DFT results

[r²SCAN] GaLaPd2 (Pnma): V/N = 19.9 A^3/atom
[r²SCAN] NbO2F (niobium dioxyfluoride) (Cc): V/N = 14.8 A^3/atom
[r²SCAN+rVV10] GeInTe3 (R-3): V/N = 31.9 A^3/atom
[r²SCANh] monoclinic indium tantalate: V/N = 12.0 A^3/atom; vs measured: volume 11.98 Å³/atom (diffraction)
[r²SCAN+rVV10] PS3Te (P21/m): V/N = 23.6 A^3/atom
[r²SCAN] FeMgO10Ti4 (Amm2): V/N = 11.4 A^3/atom
[r²SCAN+U] O9V2Zn4 (P21): V/N = 12.0 A^3/atom; vs measured: volume 12.17 Å³/atom (diffraction)
[r²SCANh] Pb2TmSbO6 (C2/c): V/N = 14.0 A^3/atom
[r²SCAN] O5SiV2 (I41/amd): V/N = 11.2 A^3/atom
[r²SCAN+rVV10] ZnInAsTe (I212121): V/N = 28.1 A^3/atom
[r²SCAN] B6Nb2Ti3 (Cmmm): V/N = 10.3 A^3/atom
[r²SCAN] BaGeO6Te (P312): V/N = 14.7 A^3/atom
[r²SCAN] Y5Si3H (P63/mcm): V/N = 21.6 A^3/atom
[HSE] Mg2Cd3Se5 (I-4m2): V/N = 27.9 A^3/atom
[r²SCAN+rVV10] NaS8Sn4 (C2/m): V/N = 24.6 A^3/atom
[r²SCAN+rVV10] BaNaSi (Cmcm): V/N = 33.5 A^3/atom
[r²SCAN+rVV10] Ag2KSe4Ta (Ama2): V/N = 29.1 A^3/atom
[r²SCAN] Na2Se3Si (Cmc21): V/N = 27.8 A^3/atom
[r²SCAN] La5B2O2N4 (C2/m): V/N = 15.2 A^3/atom
[r²SCAN] LaS4Sc2 (Pnma): V/N = 21.2 A^3/atom
[r²SCANh] Be3As2 (beryllium arsenide) (P-3m1): V/N = 13.7 A^3/atom
[r²SCAN] Al2O8Sr4 (P1): V/N = 15.4 A^3/atom
[r²SCAN] Mg2PPd6 (Immm): V/N = 16.0 A^3/atom
[r²SCAN] CdNa7 (Fm-3m): V/N = 33.2 A^3/atom
[r²SCAN] AlCo2 (P-3m1): V/N = 11.5 A^3/atom
[r²SCAN] MnIrS4 (P21/c): V/N = 14.2 A^3/atom
[r²SCAN] C2Ca11N10 (P42/mnm): V/N = 16.3 A^3/atom
[r²SCAN0] AlO6Ta2 (Cmmm): V/N = 10.6 A^3/atom
[r²SCAN+rVV10] rock salt sodium bromide: V/N = 25.6 A^3/atom; vs measured: volume 26.65 Å³/atom (305 K, diffraction)
[r²SCAN+rVV10] NScTi2 (Cmmm): V/N = 15.0 A^3/atom
[r²SCAN] α-Bi2O5Se: V/N = 16.2 A^3/atom; vs measured: volume 15.91 Å³/atom (293 K, diffraction)
[HSE] BaMg2O3 (Immm): V/N = 13.2 A^3/atom